compound  space group  case  measured  functional  remark  result
tetragonal CO₂  #136  under an applied pressure of 1 GPa  CO2 (Pa-3) at ambient pressure: volume = 14.82 Å³/atom (150 K, diffraction)  SevenNet-l3i5+D3(BJ) (machine-learned potential)  -  V/N 13 Å3/atom
orthorhombic CdBa₂As₂  #72  -  CdBa2As2 (Cmc21): volume = 32.18 Å³/atom (150 K, diffraction)  r²SCAN  -  V/N 33 Å3/atom
orthorhombic MgPb₂Se₃  #71  ε_biax = +3% in the (001) plane, all other strains zero  -  LDA  doubtful  electron effective mass m* 0.18 m₀
In3GaNAs3  R3m  at 8 GPa  -  LAK  -  average DOS within approximately ±0.2 eV of the Fermi level 0.103 states/eV per atom
tetragonal Ti₂ZrSnO₈  #89  -  -  r²SCAN  -  electron effective mass m* 0.62 m₀
trigonal Zn₆SSe₄Te  #156  -  -  PBEsol+D3  doubtful: it includes the strain energy of another functional's geometry  ΔE_f -0.6 eV per atom
Ga2Si2O7  C2/m  -3.6% uniaxial strain along [001]  -  HSE06  -  calculated electronic band gap 5.6 eV
V4Ru8Ga3Si  Pmmm  -1% uniaxial strain along [010]  -  PET-OMat-S (machine-learned potential)  -  ΔE vs. the undeformed cell 1.103 meV atom⁻¹; uniaxial tensile stress (negative in compression) -2.621 GPa
WMo2S3Se3  Cm  -  -  rVV10  -  reciprocal of the direction-averaged inverse hole effective mass 0.829 m₀
monoclinic Hf₂VSeS₅  #8  under an applied pressure of 3 GPa  -  rVV10  -  V/N 20 Å3/atom
tetragonal BiCu₂AgF₈  #82  -  -  r²SCAN  -  V/N 13 Å3/atom
rhombohedral SrSiF  #166  -  -  LDA  -  V/N 19 Å3/atom
trigonal Bi₂AuPt  #164  -  -  PET-OMat-S (machine-learned potential)  -  single-crystal elastic constant C44 19.94 GPa; Poisson's ratio from the Hill-averaged bulk and shear moduli 0.378; polycrystalline longitudinal sound velocity 2.855 km/s; transverse elastic wave velocity in the polycrystal 1.266 km/s; θ_D from elastic constants 145.2 K
monoclinic Hg₄KRbCs₆P₄  #8  -  -  HSE06  -  calculated minimum direct band gap 1.253 eV
cubic GaCuS₂  #216  -  -  PBEsol  -  ΔE_f -0.5 eV per atom
Al4Bi2SeS  I-4m2  -  -  r²SCAN  -  ΔE_f -0.2 eV per atom
monoclinic ScSbSe₃  #9  -  -  HSEsol  -  calculated minimum direct band gap 1.267 eV
orthorhombic Co₂Pt₃Mo₃  #25  under +1.5% shear between [001] and [100]  -  PBEsol  -  calculated electronic band gap 0.0 eV
monoclinic Tb₃TlRb₂S₆  #12  under an applied pressure of 0.5 GPa  -  HISS  -  largest local spin magnetic moment μ_spin 5.985 μ_B
monoclinic Ga₃AlS₄Br₄  #8  same cell size and shape as AlGa₃S₄I₄  -  EV93  -  calculated electronic band gap 2.8 eV
tetragonal GaLiRh₄Ge₂  #123  -  -  PBEsol  -  ΔE_f -0.6 eV per atom
demicheleite-(Br) (BiSBr)  Pnma  +3.6% biaxial strain in the (010) plane  unstrained BiSBr (Pnma): volume = 26.00 Å³/atom (diffraction)  PET-MAD-S 1.6+D3(BJ) (machine-learned potential)  -  V/N 29 Å3/atom
monoclinic SnHgCu₂SeTe₃  #8  -  -  SevenNet-0 (machine-learned potential)  -  bulk modulus 46 GPa
Hg3Bi2S2Cl8  C2/m  -0.8% biaxial strain in the (100) plane  -  LDA  doubtful  electron effective mass m* 1.63 m₀